Relaxed structures from a DFT study of Nb on C's site in Si2CN4 (Aea2)

They can include metastable forms and reference structures, such as a clean host or a free molecule. Learned potentials proposed many of the starting structures, and made any amorphous part.

A periodic cell (C11N48NbSi24, charge +1), relaxed in r2SCAN with forces of up to 0.66 eV/Å left:
84
Lattice="10.9346 0 0 5.4673 -6.963 -7.2743 5.4673 6.963 -7.2743" pbc="T T T"
C 16.383 0.022 -14.306
N 19.7 -0.984 -12.44
C 19.252 0.113 -12.039
N 13.819 -1.153 -11.865
C 13.701 0.046 -11.824
N 18.875 1.206 -11.769
N 13.6 1.249 -11.708
Si 7.682 -4.091 -9.718
Si 13.101 -4.117 -9.702
Si 15.86 -2.863 -9.683
Si 10.395 -2.773 -9.69
Si 16.978 2.732 -9.728
Si 11.45 2.874 -9.695
Si 8.703 4.183 -9.679
Si 14.261 4.145 -9.649
N 10.704 -1.13 -9.471
C 16.444 -0.076 -9.484
C 10.932 0.056 -9.453
N 16.784 1.076 -9.55
N 16.123 -1.231 -9.371
N 11.151 1.24 -9.386
N 17.098 -3.809 -8.949
N 11.614 -3.74 -8.931
N 14.364 -3.285 -8.921
N 8.892 -3.158 -8.932
N 7.519 3.165 -8.936
N 12.946 3.315 -8.939
N 15.7 3.55 -8.949
N 10.229 3.832 -8.945
Si 5.927 -4.198 -7.265
Si 11.437 -4.112 -7.255
Si 8.675 -2.86 -7.25
Si 14.193 -2.82 -7.267
Si 7.744 2.721 -7.276
Si 13.127 2.815 -7.298
Si 15.985 3.856 -7.286
Si 10.387 4.166 -7.268
N 16.099 -5.716 -7.088
N 13.714 -1.216 -7.068
C 8.263 -0.062 -7.05
C 13.616 -0.015 -7.128
N 8.326 1.143 -7.113
N 13.504 1.185 -7.145
N 5.649 5.446 -7.118
Nb 15.253 6.632 -7.096
N 11.09 -5.748 -7.026
N 10.781 5.788 -6.977
N 8.213 -1.263 -6.932
N 7.486 -3.895 -6.515
N 12.98 -3.815 -6.514
N 10.215 -3.155 -6.499
N 15.721 -3.091 -6.523
N 6.189 2.846 -6.505
N 11.634 3.215 -6.53
N 14.406 3.718 -6.548
N 8.876 3.792 -6.517
Si 8.719 4.18 -4.851
Si 14.276 4.188 -4.907
Si 7.663 -4.13 -4.812
Si 13.102 -4.065 -4.831
Si 4.927 -2.791 -4.845
Si 10.381 -2.734 -4.836
Si 6.012 2.749 -4.799
Si 11.492 2.9 -4.849
N 10.778 -1.111 -4.595
C 11.025 0.071 -4.601
N 5.291 -1.181 -4.505
N 11.284 1.248 -4.542
C 5.451 0.007 -4.444
N 5.615 1.195 -4.292
N 6.13 -3.781 -4.102
N 11.592 -3.739 -4.099
N 3.408 -3.16 -4.088
N 8.845 -3.038 -4.077
N 7.517 3.196 -4.088
N 12.977 3.42 -4.093
N 4.811 3.819 -4.109
N 10.231 3.797 -4.097
N 2.638 1.241 -2.362
C 2.733 0.041 -2.278
N 7.906 1.12 -2.289
N 2.84 -1.157 -2.167
C 8.317 0.023 -2.103
N 8.808 -1.084 -1.757

A periodic cell (C11N48NbSi24, charge -1), relaxed in r2SCAN with forces of up to 0.55 eV/Å left:
84
Lattice="10.9346 0 0 5.4673 -6.963 -7.2743 5.4673 6.963 -7.2743" pbc="T T T"
C 16.432 -0.048 -14.296
N 13.574 1.246 -11.992
C 13.666 0.047 -11.947
C 19.168 -0.01 -11.861
N 13.786 -1.152 -11.833
N 19.259 -1.214 -11.817
N 19.064 1.192 -11.826
Si 7.638 -4.234 -9.673
Si 13.152 -4.205 -9.706
Si 10.412 -2.906 -9.698
Si 15.832 -2.792 -9.675
Si 11.433 2.755 -9.712
Si 16.957 2.801 -9.701
Si 14.161 4.041 -9.705
Si 8.75 4.266 -9.655
C 10.959 -0.094 -9.498
N 11.092 1.104 -9.52
N 16.812 1.13 -9.485
N 10.838 -1.293 -9.415
C 16.45 -0.014 -9.446
N 16.105 -1.166 -9.343
N 11.625 -3.906 -8.951
N 15.63 3.587 -8.966
N 17.056 -3.742 -8.932
N 8.902 -3.27 -8.942
N 14.33 -3.214 -8.937
N 12.938 3.098 -8.939
N 7.487 3.291 -8.941
N 10.235 3.702 -8.929
N 16.089 5.782 -7.478
Si 11.471 -4.202 -7.254
Si 14.164 -2.834 -7.264
Si 8.804 -2.729 -7.306
Si 13.123 2.779 -7.253
Si 7.648 2.908 -7.277
Si 10.412 4.109 -7.275
Si 15.832 4.161 -7.328
Si 6.043 -3.985 -7.204
N 8.626 -1.049 -7.231
C 8.306 0.11 -7.137
N 13.641 -1.244 -7.037
C 13.585 -0.041 -7.03
N 13.512 1.16 -6.963
N 8.006 1.27 -7.003
N 10.904 5.711 -7.024
N 11.041 -5.807 -6.943
N 5.909 -5.599 -6.777
N 12.997 -3.861 -6.515
N 7.527 -3.493 -6.483
N 10.288 -3.169 -6.528
N 15.687 -3.07 -6.511
N 11.595 3.109 -6.502
N 6.14 3.236 -6.518
N 8.885 3.843 -6.51
N 14.324 3.764 -6.513
Si 7.658 -4.092 -4.884
Si 5.998 2.835 -4.865
Si 13.176 -4.154 -4.823
Si 4.924 -2.78 -4.821
Si 10.417 -2.842 -4.842
Si 11.436 2.814 -4.818
Si 14.178 4.122 -4.837
Si 8.716 4.192 -4.835
N 5.401 -1.183 -4.583
N 10.784 -1.201 -4.555
C 5.513 0.014 -4.604
C 10.887 0 -4.569
N 5.657 1.21 -4.579
N 10.969 1.205 -4.479
N 6.147 -3.779 -4.096
N 11.637 -3.808 -4.105
N 8.899 -3.19 -4.106
N 3.409 -3.122 -4.074
N 12.959 3.14 -4.083
N 7.515 3.185 -4.094
N 4.766 3.761 -4.1
N 10.238 3.831 -4.085
N 8.246 -1.279 -2.234
N 3.206 -1.044 -2.16
C 8.198 -0.077 -2.239
N 8.205 1.142 -2.191
N 2.167 1.088 -2.092
C 2.336 -0.19 -1.752
Nb 11.313 0.321 -0.992

A periodic cell (C11N48NbSi24, charge -3), relaxed in r2SCAN with forces of up to 0.15 eV/Å left:
84
Lattice="10.9346 0 0 5.4673 -6.963 -7.2743 5.4673 6.963 -7.2743" pbc="T T T"
Nb 12.253 -0.065 -14.312
C 16.405 -0.019 -14.324
C 13.401 0.024 -12.375
N 19.34 -1.186 -11.896
C 19.158 0.007 -11.902
N 13.85 -1.083 -11.803
N 13.576 1.207 -11.792
N 18.964 1.197 -11.839
Si 7.658 -4.203 -9.679
Si 13.135 -4.152 -9.72
Si 10.398 -2.849 -9.722
Si 15.837 -2.795 -9.715
Si 11.429 2.812 -9.72
Si 16.936 2.811 -9.711
Si 14.184 4.114 -9.698
Si 8.699 4.288 -9.667
N 10.819 -1.221 -9.508
C 10.956 -0.023 -9.509
C 16.395 0.001 -9.468
N 16.709 1.161 -9.473
N 16.116 -1.165 -9.378
N 11.077 1.175 -9.431
N 17.085 -3.685 -8.964
N 8.886 -3.151 -8.969
N 7.484 3.225 -8.954
N 10.213 3.752 -8.951
N 11.619 -3.806 -8.949
N 14.337 -3.201 -8.945
N 12.931 3.193 -8.947
N 15.66 3.661 -8.946
Si 11.461 -4.16 -7.272
Si 5.956 -4.098 -7.284
Si 8.729 -2.813 -7.293
Si 14.175 -2.816 -7.28
Si 7.665 2.809 -7.293
Si 13.091 2.825 -7.277
Si 15.911 4.013 -7.258
Si 10.351 4.133 -7.289
N 13.657 -1.212 -7.071
C 8.344 0.032 -7.11
C 13.571 -0.01 -7.084
N 8.274 1.234 -7.134
N 11.098 -5.786 -7.007
N 5.54 -5.667 -7.014
N 8.454 -1.164 -7.03
N 13.467 1.191 -7.037
N 5.683 5.458 -6.962
N 10.804 5.748 -7.028
N 12.976 -3.805 -6.52
N 7.486 -3.688 -6.53
N 10.243 -3.19 -6.53
N 15.694 -3.046 -6.534
N 6.104 2.856 -6.539
N 11.576 3.172 -6.522
N 14.34 3.744 -6.533
N 8.831 3.831 -6.534
Si 7.658 -4.2 -4.867
Si 10.37 -2.816 -4.851
Si 14.194 4.123 -4.861
Si 8.67 4.296 -4.851
Si 13.135 -4.13 -4.833
Si 4.909 -2.804 -4.843
Si 6.011 2.751 -4.829
Si 11.432 2.854 -4.831
N 5.35 -1.197 -4.577
N 10.788 -1.185 -4.625
C 10.923 0.015 -4.622
N 11.047 1.214 -4.581
C 5.505 -0.012 -4.477
N 5.703 1.169 -4.323
N 6.122 -3.782 -4.109
N 11.601 -3.78 -4.112
N 3.39 -3.139 -4.088
N 8.848 -3.126 -4.113
N 7.509 3.202 -4.107
N 12.95 3.208 -4.099
N 4.772 3.74 -4.122
N 10.206 3.824 -4.116
N 3.053 -1.074 -2.153
C 8.231 -0.015 -2.178
N 2.635 1.194 -2.219
N 8.048 1.176 -2.212
N 8.406 -1.207 -2.098
C 2.432 -0.001 -1.7

A periodic cell (C11N48NbSi24, charge -2, atomic moments summing to 0.6 μB), relaxed in r2SCAN with forces of up to 0.20 eV/Å left:
84
Lattice="10.9346 0 0 5.4673 -6.963 -7.2743 5.4673 6.963 -7.2743" pbc="T T T"
Nb 12.312 -0.085 -14.332
C 16.389 -0.005 -14.318
C 13.405 0.013 -12.293
N 19.339 -1.183 -11.889
C 19.158 0.009 -11.901
N 13.816 -1.118 -11.817
N 13.559 1.218 -11.828
N 18.967 1.199 -11.844
Si 7.655 -4.171 -9.685
Si 13.132 -4.159 -9.712
Si 10.401 -2.84 -9.721
Si 15.832 -2.797 -9.712
Si 11.432 2.816 -9.713
Si 16.935 2.808 -9.713
Si 14.186 4.118 -9.692
Si 8.698 4.249 -9.674
N 10.81 -1.213 -9.495
C 10.947 -0.015 -9.501
C 16.389 -0.001 -9.473
N 16.703 1.159 -9.479
N 16.102 -1.165 -9.388
N 11.076 1.182 -9.435
N 17.082 -3.691 -8.966
N 8.886 -3.15 -8.967
N 7.485 3.216 -8.952
N 10.216 3.767 -8.95
N 11.616 -3.803 -8.949
N 14.334 -3.199 -8.946
N 12.937 3.187 -8.946
N 15.665 3.666 -8.947
Si 5.966 -4.1 -7.287
Si 11.455 -4.149 -7.272
Si 8.731 -2.803 -7.291
Si 14.174 -2.815 -7.278
Si 7.667 2.801 -7.29
Si 13.102 2.827 -7.273
Si 15.919 4.011 -7.264
Si 10.358 4.14 -7.284
N 13.689 -1.205 -7.057
C 8.338 0.033 -7.099
C 13.594 -0.004 -7.069
N 8.284 1.235 -7.123
N 11.072 -5.773 -7.001
N 5.609 -5.697 -7.046
N 8.43 -1.164 -7.02
N 13.483 1.197 -7.023
N 5.735 5.459 -7.011
N 10.775 5.762 -7.022
N 12.971 -3.802 -6.525
N 7.494 -3.694 -6.528
N 10.242 -3.176 -6.528
N 15.693 -3.082 -6.532
N 6.109 2.865 -6.534
N 11.582 3.18 -6.523
N 8.829 3.838 -6.534
N 14.35 3.763 -6.537
Si 7.652 -4.163 -4.864
Si 14.199 4.133 -4.865
Si 13.131 -4.134 -4.841
Si 4.904 -2.81 -4.846
Si 10.378 -2.809 -4.849
Si 6.002 2.744 -4.826
Si 11.438 2.852 -4.835
Si 8.674 4.247 -4.849
N 5.328 -1.202 -4.58
N 10.777 -1.178 -4.611
C 10.917 0.021 -4.612
N 11.051 1.22 -4.569
C 5.49 -0.017 -4.482
N 5.683 1.164 -4.326
N 6.122 -3.782 -4.108
N 11.603 -3.778 -4.111
N 3.388 -3.147 -4.088
N 8.856 -3.137 -4.107
N 7.506 3.185 -4.106
N 12.957 3.208 -4.101
N 4.775 3.75 -4.121
N 10.211 3.826 -4.118
N 3.013 -1.099 -2.161
C 8.227 -0.017 -2.17
N 2.623 1.21 -2.206
N 8.04 1.174 -2.196
N 8.406 -1.208 -2.096
C 2.431 -0.003 -1.793

A periodic cell (C11N48NbSi24, atomic moments summing to 0.6 μB), relaxed in r2SCAN with forces of up to 0.53 eV/Å left:
84
Lattice="10.9346 0 0 5.4673 -6.963 -7.2743 5.4673 6.963 -7.2743" pbc="T T T"
C 16.374 0.023 -14.299
N 19.649 -1.001 -12.461
C 19.228 0.099 -12.052
N 13.823 -1.16 -11.845
C 13.691 0.039 -11.83
N 18.874 1.199 -11.768
N 13.581 1.242 -11.737
Si 13.121 -4.229 -9.702
Si 7.683 -4.081 -9.714
Si 15.847 -2.878 -9.682
Si 10.418 -2.787 -9.691
Si 16.965 2.73 -9.73
Si 11.447 2.876 -9.702
Si 8.699 4.183 -9.685
N 16.789 1.063 -9.574
Si 14.248 4.191 -9.641
N 10.73 -1.141 -9.454
C 16.44 -0.086 -9.497
C 10.934 0.049 -9.459
N 16.113 -1.239 -9.376
N 11.126 1.238 -9.412
N 15.682 3.527 -8.962
N 11.623 -3.771 -8.938
N 17.104 -3.797 -8.946
N 14.359 -3.305 -8.928
N 8.902 -3.151 -8.937
N 7.514 3.166 -8.947
N 12.939 3.301 -8.949
N 10.221 3.83 -8.945
Si 5.935 -4.185 -7.255
Si 11.441 -4.119 -7.262
Si 8.692 -2.847 -7.255
Si 14.19 -2.836 -7.282
Si 7.73 2.743 -7.28
Si 13.12 2.807 -7.309
Si 15.969 3.89 -7.307
Si 10.382 4.166 -7.267
C 13.568 -0.038 -7.151
N 13.437 1.16 -7.17
N 13.674 -1.238 -7.093
C 8.278 -0.04 -7.061
N 8.321 1.164 -7.12
N 5.608 5.46 -7.124
Nb 15.21 6.704 -7.12
N 11.065 -5.746 -6.993
N 16.162 -5.689 -6.996
N 8.249 -1.243 -6.951
N 10.772 5.788 -6.984
N 7.498 -3.861 -6.516
N 12.984 -3.832 -6.517
N 10.229 -3.145 -6.503
N 15.725 -3.054 -6.534
N 6.183 2.87 -6.518
N 11.629 3.214 -6.53
N 14.405 3.66 -6.539
N 8.87 3.801 -6.515
Si 4.925 -2.779 -4.85
Si 14.275 4.18 -4.921
Si 7.663 -4.122 -4.817
Si 13.103 -4.077 -4.835
Si 10.376 -2.742 -4.832
Si 6.006 2.764 -4.814
Si 11.493 2.897 -4.85
Si 8.707 4.166 -4.838
N 10.774 -1.115 -4.592
C 11.023 0.066 -4.6
N 11.295 1.241 -4.554
N 5.289 -1.178 -4.474
C 5.421 0.017 -4.457
N 5.533 1.213 -4.358
N 6.127 -3.773 -4.107
N 11.593 -3.746 -4.105
N 3.406 -3.16 -4.094
N 8.844 -3.048 -4.08
N 7.51 3.174 -4.089
N 12.977 3.417 -4.09
N 4.812 3.836 -4.111
N 10.229 3.789 -4.099
N 7.879 1.041 -2.369
N 2.639 1.246 -2.353
C 2.732 0.045 -2.277
N 2.84 -1.154 -2.177
C 8.465 0.123 -1.754
N 8.808 -1.131 -1.692

A periodic cell (C11N48NbSi24, charge +2, atomic moments summing to 0.7 μB), relaxed in r2SCAN with forces of up to 0.18 eV/Å left:
84
Lattice="10.9346 0 0 5.4673 -6.963 -7.2743 5.4673 6.963 -7.2743" pbc="T T T"
C 16.379 0.021 -14.303
N 19.681 -0.98 -12.449
C 19.235 0.118 -12.031
N 13.808 -1.155 -11.858
C 13.701 0.045 -11.821
N 18.871 1.216 -11.776
N 13.604 1.249 -11.714
Si 7.688 -4.091 -9.727
Si 13.094 -4.113 -9.708
Si 15.858 -2.865 -9.69
Si 10.394 -2.775 -9.688
Si 16.977 2.726 -9.735
Si 11.441 2.863 -9.687
Si 8.698 4.187 -9.675
N 16.784 1.07 -9.553
Si 14.251 4.141 -9.647
N 10.696 -1.132 -9.473
C 16.448 -0.083 -9.478
N 16.137 -1.24 -9.352
C 10.933 0.05 -9.444
N 11.161 1.232 -9.366
N 17.1 -3.815 -8.952
N 11.613 -3.743 -8.931
N 14.363 -3.288 -8.926
N 8.889 -3.156 -8.934
N 7.509 3.172 -8.936
N 12.94 3.312 -8.939
N 15.693 3.541 -8.948
N 10.221 3.828 -8.946
Si 5.963 -4.17 -7.275
Si 11.425 -4.114 -7.254
Si 8.684 -2.849 -7.254
Si 14.174 -2.825 -7.28
Si 7.753 2.72 -7.28
Si 13.111 2.816 -7.3
Si 15.974 3.812 -7.292
Si 10.385 4.169 -7.27
N 13.772 -1.204 -7.064
C 8.258 -0.062 -7.054
C 13.651 -0.005 -7.115
N 8.324 1.142 -7.122
N 13.526 1.195 -7.123
N 5.566 5.469 -7.138
Nb 15.17 6.604 -7.083
N 11.094 -5.75 -7.02
N 16.119 -5.717 -7.04
N 10.78 5.787 -6.978
N 8.2 -1.263 -6.932
N 14.405 3.729 -6.558
N 7.493 -3.892 -6.514
N 12.969 -3.805 -6.516
N 15.693 -3.165 -6.518
N 10.214 -3.148 -6.496
N 6.197 2.861 -6.504
N 11.627 3.211 -6.529
N 8.872 3.796 -6.519
Si 8.717 4.181 -4.851
Si 14.275 4.185 -4.905
Si 7.666 -4.132 -4.805
Si 13.087 -4.048 -4.832
Si 4.924 -2.814 -4.831
Si 10.37 -2.726 -4.833
Si 6.009 2.748 -4.797
Si 11.487 2.898 -4.849
N 5.304 -1.194 -4.592
N 10.763 -1.106 -4.58
C 11.02 0.075 -4.592
C 5.454 -0.005 -4.499
N 11.288 1.25 -4.535
N 5.609 1.181 -4.327
N 6.128 -3.796 -4.095
N 11.581 -3.736 -4.1
N 3.401 -3.156 -4.087
N 8.832 -3.029 -4.074
N 7.516 3.186 -4.094
N 12.974 3.425 -4.097
N 4.81 3.82 -4.11
N 10.229 3.801 -4.1
N 2.634 1.242 -2.362
C 2.736 0.043 -2.279
N 7.894 1.12 -2.284
N 2.846 -1.154 -2.159
C 8.295 0.021 -2.095
N 8.783 -1.085 -1.727

A periodic cell (C11N48NbSi24, charge -5), relaxed in r2SCAN with forces of up to 0.16 eV/Å left:
84
Lattice="10.9346 0 0 5.4673 -6.963 -7.2743 5.4673 6.963 -7.2743" pbc="T T T"
C 16.404 -0.002 -14.271
N 13.415 1.17 -11.956
N 19.392 -1.174 -11.937
C 13.568 -0.025 -11.939
C 19.241 0.022 -11.934
N 19.086 1.216 -11.853
N 13.722 -1.218 -11.847
Si 13.197 -4.361 -9.679
Si 7.686 -4.129 -9.695
Si 10.464 -2.856 -9.696
Si 15.819 -2.753 -9.727
Si 16.987 2.759 -9.724
Si 11.411 2.852 -9.697
Si 14.185 4.129 -9.697
Si 8.682 4.362 -9.678
N 10.893 -1.209 -9.482
N 15.821 -1.052 -9.516
C 10.939 -0.002 -9.505
C 16.405 0.004 -9.528
N 16.988 1.06 -9.495
N 10.984 1.205 -9.475
N 17.18 -3.413 -8.962
N 14.361 -3.244 -8.95
N 7.509 3.255 -8.95
N 15.625 3.42 -8.962
N 11.664 -3.827 -8.93
N 8.949 -3.127 -8.945
N 12.925 3.126 -8.946
N 10.212 3.823 -8.931
N 16.426 -5.558 -7.314
Si 5.984 -4.011 -7.346
Si 8.783 -2.787 -7.268
Si 14.188 -2.847 -7.296
Si 7.684 2.85 -7.298
Si 13.091 2.788 -7.268
Si 15.888 4.013 -7.344
N 16.38 5.561 -7.309
Si 11.466 -4.139 -7.245
Si 10.407 4.135 -7.245
N 13.628 -1.255 -7.091
C 13.559 -0.052 -7.088
C 8.317 0.054 -7.091
N 13.489 1.149 -7.052
N 8.243 1.256 -7.103
N 8.392 -1.146 -7.049
N 11.044 -5.763 -6.936
N 10.831 5.759 -6.938
N 13.007 -3.833 -6.515
N 7.511 -3.686 -6.529
N 10.289 -3.116 -6.489
N 15.718 -2.999 -6.529
N 6.154 3.001 -6.528
N 11.585 3.112 -6.489
N 14.36 3.689 -6.527
N 8.865 3.833 -6.515
Si 7.647 -4.125 -4.878
Si 14.226 4.122 -4.874
Si 13.161 -4.128 -4.829
Si 4.918 -2.779 -4.838
Si 10.426 -2.68 -4.752
Si 11.446 2.676 -4.751
Si 6.021 2.777 -4.837
Si 8.713 4.126 -4.829
N 5.396 -1.2 -4.513
C 5.472 -0.001 -4.518
N 5.549 1.198 -4.502
N 10.769 -1.161 -4.3
N 11.101 1.158 -4.297
N 6.119 -3.794 -4.112
N 11.626 -3.841 -4.121
N 8.886 -3.248 -4.109
N 3.408 -3.119 -4.087
N 7.53 3.119 -4.088
N 12.985 3.244 -4.108
N 4.819 3.789 -4.11
N 10.248 3.838 -4.123
C 10.939 -0.003 -3.658
N 8.327 -1.263 -2.17
N 2.977 -1.005 -2.223
N 7.987 1.013 -2.223
N 2.601 1.263 -2.165
C 2.143 0.021 -2.053
C 8.803 -0.028 -2.053
Nb 10.942 -0.004 -1.271

A periodic cell (C11N48NbSi24, charge -4, atomic moments summing to 0.6 μB), relaxed in r2SCAN with forces of up to 0.28 eV/Å left:
84
Lattice="10.9346 0 0 5.4673 -6.963 -7.2743 5.4673 6.963 -7.2743" pbc="T T T"
C 16.408 -0.003 -14.27
N 19.384 -1.173 -11.933
C 13.582 -0.027 -11.929
C 19.241 0.023 -11.93
N 13.435 1.17 -11.94
N 13.73 -1.222 -11.846
N 19.094 1.218 -11.849
Si 13.189 -4.348 -9.671
Si 7.672 -4.104 -9.695
Si 10.463 -2.849 -9.692
Si 15.819 -2.751 -9.722
Si 11.414 2.848 -9.694
Si 16.986 2.753 -9.72
Si 14.183 4.125 -9.69
Si 8.684 4.323 -9.686
N 10.872 -1.204 -9.466
N 15.822 -1.053 -9.514
C 10.927 0.003 -9.493
C 16.405 0.003 -9.519
N 16.986 1.06 -9.479
N 10.979 1.209 -9.466
N 17.179 -3.418 -8.955
N 15.634 3.442 -8.963
N 11.659 -3.824 -8.928
N 14.363 -3.245 -8.947
N 8.947 -3.147 -8.939
N 12.93 3.122 -8.942
N 7.512 3.251 -8.945
N 10.215 3.834 -8.934
N 16.427 -5.556 -7.319
Si 5.985 -3.998 -7.332
Si 8.783 -2.792 -7.261
Si 14.183 -2.843 -7.293
Si 7.693 2.846 -7.29
Si 13.103 2.789 -7.264
Si 15.894 4.018 -7.342
N 16.36 5.585 -7.325
Si 11.466 -4.142 -7.246
Si 10.415 4.138 -7.245
N 13.635 -1.249 -7.088
C 8.31 0.046 -7.085
C 13.566 -0.047 -7.076
N 8.229 1.248 -7.09
N 8.392 -1.154 -7.047
N 13.492 1.154 -7.025
N 11.037 -5.763 -6.942
N 10.839 5.758 -6.939
N 13.003 -3.831 -6.516
N 7.515 -3.697 -6.526
N 10.293 -3.117 -6.486
N 15.714 -3.005 -6.524
N 6.166 3.028 -6.523
N 11.589 3.11 -6.488
N 14.366 3.705 -6.529
N 8.878 3.828 -6.514
Si 7.656 -4.129 -4.872
Si 14.233 4.133 -4.875
Si 13.166 -4.134 -4.834
Si 4.928 -2.782 -4.836
Si 10.429 -2.717 -4.76
Si 11.462 2.71 -4.761
Si 6.019 2.785 -4.835
Si 8.712 4.121 -4.828
N 5.377 -1.196 -4.5
C 5.463 0.003 -4.524
N 5.538 1.202 -4.517
N 10.798 -1.17 -4.358
N 11.131 1.165 -4.316
N 6.13 -3.793 -4.107
N 11.631 -3.85 -4.12
N 8.887 -3.229 -4.105
N 3.414 -3.124 -4.088
N 7.533 3.109 -4.083
N 13 3.235 -4.107
N 4.819 3.798 -4.106
N 10.248 3.823 -4.116
C 11.039 -0.024 -3.776
N 8.326 -1.263 -2.175
N 2.941 -1.031 -2.241
C 2.152 0.002 -2.156
N 7.953 1.013 -2.207
N 2.499 1.258 -2.146
C 8.753 -0.023 -2.003
Nb 10.908 0.01 -1.273

A periodic cell (C11N48NbSi24, charge +2, atomic moments summing to 0.7 μB), relaxed in r2SCAN with forces of up to 0.23 eV/Å left:
84
Lattice="10.9346 0 0 5.4673 -6.963 -7.2743 5.4673 6.963 -7.2743" pbc="T T T"
C 16.214 0.127 -14.308
N 13.514 -1.076 -12.207
N 19.412 -1.106 -12.006
C 19.193 0.08 -11.96
N 18.991 1.267 -11.87
C 13.591 0.115 -11.837
N 13.62 1.283 -11.607
Si 7.648 -4.118 -9.788
Si 13.124 -4.138 -9.675
Si 10.374 -2.818 -9.714
Si 15.876 -2.847 -9.667
Si 16.897 2.746 -9.744
Si 11.388 2.834 -9.659
Si 8.64 4.151 -9.681
N 16.598 1.1 -9.567
Si 14.173 4.17 -9.635
N 10.67 -1.168 -9.489
C 16.491 -0.093 -9.461
C 10.813 0.031 -9.447
N 10.948 1.231 -9.356
N 16.401 -1.29 -9.308
N 17.071 -3.941 -8.962
N 10.18 3.893 -8.956
N 11.61 -3.744 -8.939
N 8.868 -3.253 -8.941
N 14.347 -3.153 -8.948
N 7.465 3.119 -8.947
N 12.912 3.196 -8.942
N 15.655 3.622 -8.94
Si 6.08 -4.298 -7.265
Si 11.473 -4.054 -7.258
Si 8.726 -2.831 -7.272
Si 14.245 -2.809 -7.268
Si 7.645 2.69 -7.279
Si 13.026 2.815 -7.27
Si 15.854 3.86 -7.268
Si 10.273 4.277 -7.286
N 6.453 -6.035 -7.093
N 8.289 -1.22 -7.065
C 8.294 -0.02 -7.054
N 11.176 -5.723 -6.975
N 14.055 -1.138 -6.989
C 13.654 0.007 -7.01
N 8.324 1.189 -6.988
N 13.255 1.154 -6.985
N 5.745 5.365 -7.007
N 10.206 5.984 -7.038
Nb 7.291 6.22 -7.042
N 8.699 3.906 -6.561
N 7.538 -3.797 -6.462
N 12.968 -3.684 -6.515
N 15.711 -3.417 -6.519
N 10.235 -3.127 -6.506
N 6.093 2.832 -6.513
N 11.528 3.364 -6.538
N 14.318 3.715 -6.535
Si 13.11 -4.08 -4.852
Si 4.928 -2.873 -4.873
Si 11.381 2.957 -4.871
Si 14.19 4.199 -4.89
Si 7.673 -4.041 -4.761
Si 10.39 -2.706 -4.832
N 5.407 -1.26 -4.79
Si 5.954 2.696 -4.787
Si 8.625 4.188 -4.84
N 10.8 -1.077 -4.623
C 5.53 -0.079 -4.59
C 10.894 0.128 -4.649
N 11 1.332 -4.617
N 5.663 1.098 -4.336
N 6.118 -3.819 -4.067
N 11.591 -3.724 -4.104
N 3.379 -3.075 -4.088
N 8.86 -3.032 -4.066
N 7.463 3.207 -4.079
N 12.895 3.339 -4.129
N 4.736 3.737 -4.113
N 10.159 3.929 -4.108
N 2.668 1.162 -2.602
C 2.65 0.011 -2.309
C 8.243 0.016 -2.086
N 8.048 1.204 -2.149
N 8.448 -1.17 -1.957
N 2.595 -1.17 -1.876

A periodic cell (C11N48NbSi24, charge +1), relaxed in r2SCAN with forces of up to 0.24 eV/Å left:
84
Lattice="10.9346 0 0 5.4673 -6.963 -7.2743 5.4673 6.963 -7.2743" pbc="T T T"
C 16.505 -0.098 -14.3
N 19.295 1.033 -12.281
C 13.619 -0.058 -11.976
N 13.41 1.128 -12.041
N 13.816 -1.246 -11.862
C 19.216 -0.161 -11.923
N 19.177 -1.327 -11.674
N 17.177 3.015 -11.394
Si 14.214 4.107 -9.777
Si 13.226 -4.169 -9.672
Si 10.482 -2.843 -9.681
Si 15.9 -2.757 -9.733
Si 11.494 2.818 -9.736
Si 16.939 2.843 -9.672
Si 8.749 4.135 -9.691
Si 7.699 -4.164 -9.614
N 16.165 -1.105 -9.566
C 11.047 -0.034 -9.495
C 16.328 0.08 -9.459
N 11.18 1.165 -9.543
N 10.919 -1.233 -9.405
N 16.473 1.269 -9.304
N 11.686 -3.886 -8.955
N 15.723 3.898 -8.974
N 17.15 -3.617 -8.939
N 8.965 -3.181 -8.938
N 14.405 -3.149 -8.936
N 7.522 3.183 -8.946
N 12.987 3.239 -8.942
N 10.259 3.732 -8.95
Si 11.559 -4.236 -7.278
Si 6.013 -3.861 -7.253
Si 8.837 -2.761 -7.271
Si 14.216 -2.726 -7.265
Si 13.144 2.784 -7.28
Si 7.627 2.857 -7.264
Si 10.421 4.053 -7.267
Si 15.76 4.293 -7.269
N 13.525 1.15 -7.168
Nb 14.782 -6.27 -7.085
C 13.515 -0.045 -7.097
N 15.412 5.96 -7.133
N 11.333 -5.886 -6.981
N 5.367 -5.388 -6.97
N 13.47 -1.251 -6.984
N 8.629 -1.097 -7.017
C 8.237 0.05 -7.028
N 7.844 1.193 -6.991
N 10.808 5.687 -7.007
N 13.146 -3.935 -6.568
N 7.558 -3.644 -6.522
N 10.345 -3.263 -6.544
N 15.776 -2.791 -6.519
N 11.63 3.083 -6.508
N 6.159 3.417 -6.518
N 8.913 3.728 -6.517
N 14.351 3.662 -6.442
Si 7.688 -4.171 -4.899
Si 13.246 -4.237 -4.86
Si 10.498 -2.943 -4.864
Si 6.024 2.863 -4.883
Si 4.969 -2.694 -4.806
N 5.591 1.234 -4.779
Si 11.471 2.7 -4.827
Si 14.19 3.987 -4.777
Si 8.761 4.099 -4.848
C 10.962 -0.124 -4.59
C 5.415 0.063 -4.564
N 11.024 1.084 -4.581
N 10.883 -1.328 -4.532
N 5.23 -1.103 -4.292
N 6.203 -3.715 -4.125
N 8.988 -3.335 -4.121
N 3.473 -3.243 -4.09
N 7.566 3.08 -4.083
N 10.281 3.735 -4.104
N 4.813 3.781 -4.076
N 12.995 3.007 -4.048
N 8.251 -1.175 -2.594
C 8.267 -0.028 -2.283
N 2.918 -1.196 -2.18
C 2.715 -0.01 -2.095
N 2.512 1.174 -1.953
N 8.324 1.152 -1.848
